Computed values

SevenNet-0 (machine-learned potential) predicts that a neutral O vacancy (VO) (2-fold site) in zinc metasilicate (ZnSiO3) [R32] (supercell size: 40 atoms, reference: pure elements) has a formation energy of 5.19 eV. r²SCAN+D3(BJ) gives Ta3Nb2V2N7 [P3m1] a computed gap between filled and empty levels of 0.000 eV. PBEsol gives CuAuO2 [P63/mmc] (remark: doubtful) a volume of 11.6 Å³ per atom. SevenNet-0 (machine-learned potential) gives neutral As on the Al site (AsAl) (site 4 of 6) in Al6P2As3Sb [Pmm2] (supercell size: 24 atoms, reference: pure elements) a formation energy of 1.65 eV. HSE06+D3(BJ) gives a two-dimensional crystal of PtPd2Te3Se3 [R3] (number of layers: 2) (remark: doubtful: this k-mesh is coarse for a metal) a work function of 4.36 eV. r²SCAN+rVV10 predicts that substitutional Pb on the Ge site (PbGe) in germanium monosulfide (GeS) [P2_1/m] (x_Pb = 4.17%) has a lattice constant a of 4.340 Å, a lattice constant b of 3.664 Å, a lattice constant c of 5.650 Å, a mean distance from the doped site to its 3 nearest neighbours of 2.799 Å and a change in volume per atom of 1.433 %. LDA predicts that NbFeGe [Pnma] (remark: doubtful: it includes the strain energy of another functional's geometry) has a formation energy of -0.49 eV per atom. r²SCAN predicts that Sn substituting for As (site 4 of 6) in InAl4BAs6 [P3m1] (1 in 24) has a lattice constant a of 3.983 Å, a lattice constant c of 19.71 Å, a mean distance from the doped site to its 4 nearest neighbours of 2.611 Å and a change in volume per atom of 1.089 %. r²SCAN predicts that Ta3NbV2C6 [P3m1] has a lattice constant a of 3.102 Å and a lattice constant c of 15.04 Å. LDA gives Bi substituting for Se (site 7 of 7) in Mg3Zn4Se7 [R3m] (1 in 21) (remark: doubtful: the moment doesn't fit the electron count, so bands are partly filled on this k-mesh) a computed widest gap near the Fermi level of 0.251 eV and a computed gap between filled and empty levels of 0.000 eV. rVV10 predicts that LaH2I [R-3m] has a formation energy of -1.12 eV per atom. r²SCAN predicts that a neutral Si vacancy (VSi) (site 4 of 5) in MoSi5C6 [P3m1] (48-site supercell) has a mean outward shift of the defect site's first shell of neighbours of 0.221 Å and a largest shift of a host atom of 0.257 Å. HSE06 gives Ca2ScSbO6(010) surface [P2_1/c] (film thickness 5.6 Å) a surface energy of 1.30 J/m². r²SCANh gives a neutral F vacancy (VF) (4-fold site) in calcium fluoride (CaF2) [P-62m] (54-site supercell) a computed widest gap near the Fermi level of 6.521 eV, a computed gap between filled and empty levels of 2.098 eV, a net spin moment of the cell of 1 μB and a largest spin moment on one atom of 0.067 μB. In experiments on undoped CaF2 (Fm-3m), the band gap is 12.0 eV. LDA predicts that Hf3Si2 [P4/mbm] has a density of states within about 0.4 eV of the Fermi level of 0.677 states/eV per atom. r²SCAN gives PtAg8 [I4/mmm] a volume of 17.0 Å³ per atom.